{"formula": "cubic antiperovskite Ca3NSb", "xc": "PW91", "calculated band gap [eV]": 0.4}
{"formula": "SrMg2As2", "sg": "P-3m1", "case": "on the lattice of SrCd2As2", "xc": "HSE06@PBE", "calculated band gap [eV]": 1.9}
{"formula": "rhombohedral TlYS2", "sg": "R-3m, No. 166", "xc": "DFT-PBEsol", "calculated band gap [eV]": 1.4}
{"formula": "hcp Ag", "case": "at 4.5 gigapascals", "experiment": "Ag (phase not stated) at ambient pressure: band gap 0 eV (a metal, no gap)", "xc": "DFT (r2SCAN)", "calculated band gap [eV]": 0.0}
{"formula": "rhombohedral PtAl", "sg": "R-3m, No. 166", "experiment": "PtAl (cubic chiral B20 (FeSi type), P213): band gap 0 eV (metallic, no gap)", "xc": "DFT (r2SCAN)", "calculated band gap [eV]": 0.0}
{"formula": "rock-salt MgO", "case": "(110) biaxial strain, ε = -1%", "experiment": "unstrained MgO (Fm-3m): band gap 7.8 eV", "xc": "PBE0@PBE", "calculated band gap [eV]": 7.3}
{"formula": "hexagonal CaZn5", "sg": "P6/mmm, No. 191", "xc": "DFT (r2SCAN)", "calculated band gap [eV]": 0.0}
{"formula": "LiRuIn2", "sg": "Fm-3m", "xc": "DFT-PBEsol", "calculated band gap [eV]": 0.0}
{"formula": "wurtzite AlN", "sg": "P6_3mc, No. 186", "case": "(0001) biaxial strain, ε = -1.5%", "experiment": "unstrained AlN (wurtzite, P63mc): band gap 6.2 eV (300 K, direct)", "xc": "DFT (r2SCAN)", "calculated band gap [eV]": 5.0}
{"formula": "cubic Li2O", "sg": "Fm-3m, No. 225", "experiment": "band gap 8.0 eV", "xc": "HSE06@PBE", "calculated band gap [eV]": 6.7}
{"formula": "cubic WPtSi", "sg": "F-43m, No. 216", "xc": "PW91", "calculated band gap [eV]": 0.0}
{"formula": "monoclinic B2NP", "sg": "Cm, No. 8", "case": "ε = +1.5% along [010], all other strain components zero", "xc": "GFN1-xTB (tight binding)", "calculated band gap [eV]": 0.0}